DFT (r2SCAN) run on SnSi3O8 (space group Pmm2) finished: effective mass of electrons = 0.35 m₀
PET-OMat-S (machine-learned potential) run on NaCrNbS4 (space group P2/m) (remark: without LO-TO splitting) finished: highest-frequency Γ mode without LO–TO splitting = 373 cm-1
HSE06@PBE run on InAlSb2 (space group P-4m2), P = 4 GPa finished: calculated lowest direct bandgap = 1.592 eV
DFT-PBE run on EuMn2Sb2 (space group P3m1), at 6 GPa finished: lattice constant a = 4.324 angstrom, c-axis lattice parameter = 7.238 angstrom, crystallographic density Dx = 7.160 g/cc, nearest-neighbor distance averaged over all atoms = 2.687 angstrom
DFT-PBE run on Cu6SeS5 (space group P3m1), P = 1.5 GPa finished: lattice constant a = 3.811 angstrom, c-axis lattice parameter = 16.61 angstrom, crystallographic density Dx = 4.932 g/cc, nearest-neighbor distance averaged over all atoms = 2.231 angstrom, shortest Cu–neighbor distance in the first coordination shell = 2.201 angstrom, longest center-to-vertex distance in the Cu coordination polyhedron = 2.374 angstrom
PET-OMat-S (machine-learned potential) run on TaNbW2O8 (space group Cmm2), -1% biaxial strain in the (010) plane (remark: doubtful: it relaxed to a cell whose proportions differ from the given one's by over 8%) finished: mean atomic volume = 12 A^3/atom
PET-OMAD-S+D3(BJ) (machine-learned potential) run on InGa3AlSb5 (space group R3m), ε_biax = -2% in the (0001) plane finished: mean atomic volume = 28 A^3/atom
PBE+D3(BJ) run on W4S7Se (space group Pm) finished: shortest Se–neighbor distance in the first coordination shell = 2.527 angstrom, longest center-to-vertex distance in the Se coordination polyhedron = 2.529 angstrom
MACE-MPA-0 (machine-learned potential) run on YGaAl2O6 (space group R3), R3 ordered phase, 100% dissimilar pairs finished: mean atomic volume = 10 A^3/atom
r2SCAN+D3(BJ) run on lanthanum yttriate (space group P-3m1), ε_biax = -0.8% in the (0001) plane finished: hole effective mass (harmonic mean over directions) = 6.742 m₀
DFT (r2SCAN) run on Ge3C5 (space group P-43m) finished: c44 = 229.0 GPa, ν (Hill average) = 0.163, HV (empirical estimate) = 29.23 GPa, polycrystalline longitudinal sound velocity = 9.205 km s⁻¹, polycrystalline transverse sound velocity = 5.843 km s⁻¹, ΘD (elastic) = 882.9 K
DFT-PBEsol run on trinickel tellurate (space group R3), ε_biax = +2% in the (0001) plane finished: largest on-site spin moment = 1.474 Bohr magnetons, strain energy per atom = 7.177 meV per atom, average in-plane stress (σxx + σyy)/2 (tensile > 0) = 5.804 GPa; vs expt.: unstrained Ni3TeO6 (R3): ordered moment 2.03 μB (for Ni, neutron powder diffraction)
DFT-PBE run on SiO2 (space group P6222), -1% biaxial strain in the (0001) plane finished: strain energy per atom = 1.196 meV per atom, average in-plane stress (σxx + σyy)/2 (tensile > 0) = -1.367 GPa
DFT-PBE run on In2Al3BN6 (space group Cm) finished: ΔEf = -0.5 eV per atom
DFT (r2SCAN) run on Heusler LiPd2Ga (space group Fm-3m) finished: electronic density of states near the Fermi level (within about 0.2 eV) = 0.422 states/eV per atom, ⟨vF⟩ = 6.703 10⁵ m/s
DFT-PBE run on HfCoSi2 (space group Immm) finished: largest on-site spin moment = 0.000 Bohr magnetons